## triclinic PdSe6Br2 (P-1), S-on-Br substitution, 1/6 substitution
r²SCAN+D3(BJ)-ATM results
M_tot per cell: 1 Bohr magnetons
max. atomic spin moment m_s: 0.283 Bohr magnetons

## MgPtPdAu (Pmmm), neutral Pd-on-Pt antisite, 32-atom cell
rev-vdW-DF2 results
DOS within ~0.4 eV of E_F: 0.625 states/eV per atom

## monoclinic PtNb2Se6 (C2/m), two-dimensional (2D) nanosheet, 2-layer slab
r²SCAN+rVV10+SOC results
DOS within ~0.2 eV of E_F: 0.185 states/eV per atom

## orthorhombic Cd2SSe(010) surface (Pmmn), 11.0-Å-thick slab
MS-PBEl results
electron affinity χ: 4.72 eV

## Y2Pd6B (R-3m), (0001) surface, 4.6 Å film
HSE12s results
calculated electronic band gap: 0.00 eV

## tetragonal LaAg2Zn2(100) surface (I4/mmm), 4.3-Å-thick slab
r2SCAN results
average nearest-neighbor distance ⟨d_NN⟩: 2.731 Å
slab thickness between the outermost nuclei: 2.721 Å
shortest interatomic distance: 2.564 Å

## tetragonal TiW2(001) surface (I4/mmm), 9.5-Å-thick slab
MACE-MPA-0 (machine-learned potential) results
surface energy per unit area: 4.36 J m-2

## cubic Na2LiRhH6(110) surface (Fm-3m), 5.1-Å-thick slab
LDA results
IP: 5.27 eV

## rhombohedral AgAl6(11-20) surface (R-3m), 5.7-Å-thick slab
r2SCAN results
surface energy per unit area: 0.98 J m-2

## CaAg6Al6 (C2/m), Cd substituting for Ag (site 3 of 3), 1 in 12
r²SCAN+D3(BJ)-ATM results
remark: doubtful: it includes the strain energy of another functional's geometry
substitutional energy: 0.51 eV

## monoclinic La3NPBi (P21/m)
PBEsol results
bulk modulus K: 37 GPa

## Cr2Ti2NbN5 (I4mm), neutral N vacancy (next to 1 Cr, 4 Nb and 1 Ti), 50-atom cell
r2SCAN results
remark: not the ground state; doubtful
M_tot per cell: 26.4 Bohr magnetons

## monoclinic Sn3Ge2 (C2)
vdW-DF3-opt1 results
DOS within ~0.4 eV of E_F: 0.114 states/eV per atom

## monoclinic TiNb3Co7Cu (Cm), neutral vacant Nb site (next to 9 Co, 3 Cu, 3 Nb and 1 Ti), 36-atom simulation cell, with respect to the elemental phases
r2SCAN results
formation energy: 2.15 eV

## tetragonal Ti4VGa3(101) surface (I4/mcm), 11.0-Å-thick slab
PBEsol results
work function: 3.94 eV

## tetragonal NbPt3 (I4/mmm), neutral B interstitial, 36-atom supercell
PBEsol results
DOS within ~0.4 eV of E_F: 0.562 states/eV per atom

## Pt5Ni4, slab model of the (001) surface, approx. thickness: 8 Å, orientation: {210} (parent cubic basis), substitution: Au for outermost Ni
MVS results
calculated electronic band gap: 0.00 eV

## Co4Pt5Ni (P4/mmm), (110) surface, 5.7 Å film
MACE-MPA-0 (machine-learned potential) results
surface energy per unit area: 2.05 J m-2

## monoclinic La2AgP2O (C2/m), Cd-on-Ag substitution, 1/6 substitution
WC results
remark: doubtful: it includes the strain energy of another functional's geometry
substitutional energy: 0.32 eV

## cubic TiMnRhGe (F-43m)
r2SCAN results
lowest zone-centre optic mode frequency (negative when imaginary): 215.0 cm^-1

## monoclinic ScIn3Al4N8 (C2), neutral antisite Sc on the In sublattice (site 2 of 2), 32-atom supercell
HSE06 results
calculated widest DOS gap near the Fermi level E_F: 3.356 eV
calculated energy gap between occupied and unoccupied states: 3.356 eV

## tetragonal iron trigallide (P42/mnm), Hg-on-Ga substitution (3-fold site), 1/24 substitution
r²SCAN+rVV10 results
remark: doubtful
M_tot per cell: 1 Bohr magnetons
max. atomic spin moment m_s: 0.971 Bohr magnetons

## triclinic Ta2W3S8Se2 (P1)
rVV10 results
DOS within ~0.4 eV of E_F: 0.276 states/eV per atom

## triclinic CaTl2HgF6 (P1), neutral vacant F site (site 5 of 6), 30-atom supercell
r²SCAN+rVV10 results
calculated widest DOS gap near the Fermi level E_F: 1.432 eV
calculated energy gap between occupied and unoccupied states: 0.426 eV

## orthorhombic Sr2PtZn3Ga4 (C222), Au-on-Zn substitution (5-fold site), 1/9 substitution
PBEsol results
substitutional energy: -0.70 eV

## calcium metagermanate wollastonite (P-1)
HSE06 results
heat of formation: -2.40 eV atom⁻¹
experiment: formation enthalpy = -1280 kJ/mol, or -2.66 eV/atom (298 K, thermochemical tables)

## rhombohedral CuNi2TeO6 (R3)
r²SCAN+rVV10 results
DOS within ~0.4 eV of E_F: 0.300 states/eV per atom
spin polarisation of the electronic states near the Fermi level: -85.64 %
max. atomic spin moment m_s: 1.671 Bohr magnetons

## rhombohedral InGa6Sb7 (R3m), neutral antisite In on the Sb sublattice (site 3 of 7), 42-atom simulation cell, with respect to the elemental phases
PBEsol results
remark: doubtful: it relaxed to a cell whose proportions differ from the given one's by over 8%
formation energy: 1.19 eV

## monoclinic Ba3Al2Sn3 (P21/m), neutral vacant Ba site (12-fold site), 32-atom supercell
HSE06 results
calculated energy gap between occupied and unoccupied states: 0.000 eV
M_tot per cell: 0.000 Bohr magnetons
max. atomic spin moment m_s: 0.009 Bohr magnetons

## tetragonal Ti3Ag4 (I4/mmm)
r2SCAN results
DOS within ~0.4 eV of E_F: 0.558 states/eV per atom
spin polarisation of the electronic states near the Fermi level: 5.80 %
max. atomic spin moment m_s: 0.746 Bohr magnetons

## monoclinic Ga4NP2As (Pm), C-on-N substitution, 1/4 substitution
PBEsol results
substitutional energy: 1.66 eV

## monoclinic Ga2Al2BP5 (Cm)
SCAN results
orientationally averaged effective hole mass (harmonic average): 0.290 m₀
median of the energy distribution of optical transitions: 5.123 eV